First-principles data

LDA predicts that BiSeO [I4/mmm] has a G_VRH of 19.54 GPa, an isotropic Young's modulus in the Voigt–Reuss–Hill (VRH) scheme of 54.43 GPa, an elastic stiffness c11 of 143.3 GPa, an elastic stiffness c12 of 86.37 GPa, an elastic stiffness c13 of 48.48 GPa and an elastic stiffness c33 of 120.2 GPa.
HSE06 predicts that moncheite (platinum ditelluride) (+0.5% axial strain in the [112̄0] direction) has a calculated bandgap of 0.0 eV. In the lab, PtTe2 (1T monolayer, P-3m1) shows a band gap of 0.51 eV (monolayer, film, scanning tunneling spectroscopy).
HSE06 gives AgPtY [#63] a calculated bandgap of 0.0 eV.
HSE06 gives CuGeBi [#216] a N(E) within ~0.2 eV of EF of 0.256 states/eV per atom, a mean Fermi speed of 7.100 10⁵ m/s, an elastic stiffness c11 of 114.1 GPa, an elastic stiffness c12 of 49.35 GPa and an elastic stiffness c44 of 0.13 GPa.